DFT results

[DFT-r2SCAN] MgAuGa (space group P-62m): computed energy gap = 0.00 eV
[r2SCAN+rVV10] O4 Th1 Ti1 (space group I41/a): frequency of the highest optical mode at q = 0 neglecting LO–TO splitting = 758 1/cm, dominant Raman peak position (120–400 cm⁻¹ window) = 319 1/cm, absolute Raman efficiency of the dominant line in the 120–400 cm⁻¹ window = 265.8 10⁻⁹ per cm and steradian, combined scattering efficiency of all Raman peaks from 120 to 400 cm⁻¹ (longitudinal optical phonons omitted) = 834.8 10⁻⁹ per cm and steradian, Raman area ratio A_peak/A_total (strongest peak within 120–400 cm⁻¹ over full spectrum) = 21 %
[DFT-r2SCAN] AuZnAl (space group F-43m): minimum plasma frequency over polarization directions = 8.78 eV, total solar absorptance of a smooth, flat surface = 16 %, plasmonic quality factor −ε1/ε2 at 633 nm = 4.23, R(633 nm) = 91 %, T_vis (daylight, 10 nm thick film) = 48 %
[DFT-r2SCAN] As1 Li1 Mn1 (space group R-3m): largest site-resolved magnetic moment = 4.07 μB, magnetic polarization J = 0.00 T, min(E_non-FM) − EFM = -314 meV per magnetic atom; vs measured: As1 Li1 Mn1 (tetragonal, antiferromagnetic, P4/nmm): ordered moment 3.72 μB (for Mn, 1.6 K, neutron powder diffraction)